Computed values

Within LDA, HfAuGeSi [P4/nmm] is found to have a DOS near EF (about ±0.2 eV) of 0.428 states/eV per atom.
Within PBEsol, Ti2Ni4ZnAl [P-3m1] is found to have a DOS near EF (about ±0.2 eV) of 0.800 states/eV per atom.
AlB2-type plutonium diboride (under uniaxial strain of +2% in the [0001] direction) was studied in PBEsol (remark: not the ground state), where its DOS near EF (about ±0.2 eV) equals 1.785 states/eV per atom, its average Fermi velocity equals 1.332 10⁵ m/s, its spin polarization near EF equals 72.35 %, its highest spin magnetic moment among all atomic sites equals 3.662 μB, its total energy per atom referenced to zero strain equals 4.296 meV per atom and its uniaxial normal stress (compression negative) equals 5.936 GPa.
CGeSi3 [C2/m] (at 4 GPa) was studied in GFN1-xTB (tight binding), where its DOS near EF (about ±0.2 eV) equals 0.105 states/eV per atom.
Within r²SCAN+rVV10, CuZnO2 [P3m1] (under uniaxial strain of +2% in the [1-100] direction) is found to have a DOS near EF (about ±0.2 eV) of 0.695 states/eV per atom and an average Fermi velocity of 2.132 10⁵ m/s.
Within HISS, Nb6MnTl [Pm-3] is found to have a DOS near EF (about ±0.2 eV) of 0.507 states/eV per atom.
IrRu7 [Fm-3m] (lattice fixed to that of IrNi7) was studied in optB88-vdW, where its DOS near EF (about ±0.2 eV) equals 0.756 states/eV per atom.
Within PBEsol+D3(BJ), HgCu5 [P4/mmm] is found to have a DOS near EF (about ±0.2 eV) of 0.301 states/eV per atom.
Within PBEsol+SOC, TlSb2 [P6/mmm] (lattice fixed to that of TlBi2) is found to have a DOS near EF (about ±0.2 eV) of 0.538 states/eV per atom.
MoIr2Co [Amm2] was studied in PBEsol+SOC, where its DOS near EF (about ±0.2 eV) equals 0.759 states/eV per atom, its highest spin magnetic moment among all atomic sites equals 0.664 μB and its maximum absolute m_orb over all atomic sites equals 0.030 μB.
Within SCAN, La2RhPdB2N2 [P-4m2] is found to have a DOS near EF (about ±0.2 eV) of 0.275 states/eV per atom.
Within HLE17, AlWTiHf2N5 [Imm2] (+2% uniaxial strain along [010], other dimensions held) is found to have a DOS near EF (about ±0.2 eV) of 0.446 states/eV per atom.
HfRh5 [Cmmm] ((001) in-plane biaxial strain of +1%) was studied in r2SCAN, where its DOS near EF (about ±0.2 eV) equals 1.108 states/eV per atom, its total energy per atom referenced to zero strain equals 3.315 meV per atom and its avg. in-plane stress (+ = tension) equals 3.504 GPa.
Ni3Al2 [P4/mbm] (external pressure of 6 GPa) was studied in r2SCAN, where its DOS near EF (about ±0.2 eV) equals 0.524 states/eV per atom.
Within r²SCAN+SOC, SrAu2Zn2 [P4/nmm] (lattice fixed to that of SrAu2Al2) is found to have a DOS near EF (about ±0.2 eV) of 0.416 states/eV per atom.
Within HSE06, NbRhCu4 [F-43m] is found to have a DOS near EF (about ±0.2 eV) of 0.113 states/eV per atom.
V3NbCo2 [P4/mmm] was studied in r2SCAN, where its DOS near EF (about ±0.2 eV) equals 0.867 states/eV per atom, its spin polarization near EF equals 28.39 % and its highest spin magnetic moment among all atomic sites equals 1.548 μB.
Y2Al3Si2 [C2/m] (biaxially strained by -3.6% in the (100) plane, cell otherwise fixed) was studied in mBEEF, where its DOS near EF (about ±0.2 eV) equals 0.267 states/eV per atom.
Cu2TiN2 [P-3m1] was studied in r²SCAN+SOC, where its DOS near EF (about ±0.2 eV) equals 0.186 states/eV per atom.
Within BEEF-vdW, Ru7Ni [P2/m] (lattice fixed to that of Fe7Ni) is found to have a DOS near EF (about ±0.2 eV) of 1.138 states/eV per atom.
ordered Al0.5Ga0.5Te [P4/nmm] (biaxially strained by -1.5% in the (001) plane, cell otherwise fixed) was studied in AM05 (remark: doubtful: the k-mesh, or the interpolation on it, may be too coarse), where its DOS near EF (about ±0.2 eV) equals 0.423 states/eV per atom.
Within LDA, U2Mn [P6/mmm] is found to have a DOS near EF (about ±0.2 eV) of 1.727 states/eV per atom, an average Fermi velocity of 2.002 10⁵ m/s, a spin polarization near EF of 7.02 % and a highest spin magnetic moment among all atomic sites of 0.965 μB.
Within PBEsol, Cu2InGa4 [C2/m] (+1.5% biaxial strain in the (100) plane) is found to have a DOS near EF (about ±0.2 eV) of 0.357 states/eV per atom and an avg. in-plane stress (+ = tension) of 1.053 GPa.
SbAl2NAs2 [Imm2] (on the lattice of SbGa2NAs2) was studied in HSE06, where its DOS near EF (about ±0.2 eV) equals 0.236 states/eV per atom.
Within HSE06, elemental bismuth-IV (under uniaxial strain of +1.5% in the [001] direction) is found to have a DOS near EF (about ±0.2 eV) of 0.480 states/eV per atom and a uniaxial normal stress (compression negative) of 1.030 GPa.
Ru4ZnGa5 [P4/mmm] was studied in r2SCAN, where its DOS near EF (about ±0.2 eV) equals 0.517 states/eV per atom.
Within PBEsol, Mg7Pb [P-6m2] is found to have a DOS near EF (about ±0.2 eV) of 0.429 states/eV per atom.
Pt2GeSi2 [P6_3/mmc] was studied in LDA, where its DOS near EF (about ±0.2 eV) equals 0.329 states/eV per atom.
When Mn3Ge (Pm-3m) is measured, the ordered moment is 0.87 μB (powder, for Mn, saturation magnetisation per Mn). Within LDA, Cu3Au-type Mn3Ge is found to have a DOS near EF (about ±0.2 eV) of 1.127 states/eV per atom, an average Fermi velocity of 1.998 10⁵ m/s, a spin polarization near EF of 65.17 % and a highest spin magnetic moment among all atomic sites of 1.510 μB.
Within PBEsol+SOC, FeCo2Pd [P4/mmm] is found to have a DOS near EF (about ±0.2 eV) of 0.913 states/eV per atom, a highest spin magnetic moment among all atomic sites of 2.761 μB and a maximum absolute m_orb over all atomic sites of 0.086 μB.
Ba2AlBi5 [I4mm] was studied in BLYP, where its DOS near EF (about ±0.2 eV) equals 0.615 states/eV per atom.
Within r2SCAN, Ti3N2 [R-3c] is found to have a DOS near EF (about ±0.2 eV) of 0.407 states/eV per atom.